Calculated properties

| Formula | Space group | Functional | Total magnetic moment per atom [μ_B/atom] | observed |
|---|---|---|---|---|
| KMnO4 | I-42m | PBE | 0.00 | - |
| LuAl(BO3)2 | R-3 | PBE | 0.00 | - |
| Ba2H4Ru | P4_2/mnm | r2SCANh | 0.00 | - |
| Fe2MnP | I-4 | PBE | 1.36 | - |
| Rh9Ti7 | Pm-3m | PBE | 0.00 | - |
| RhSb2 | Pa-3 | r2SCAN | 0.00 | - |
| GdISe | Pmmn | r2SCAN+D3 | 0.00 | - |
| Ge2Mn2U | I4/mmm | r2SCAN | 0.00 | saturation moment per atom = 1.23 μB (single crystal, pulsed-field magnetisation along the easy c axis) |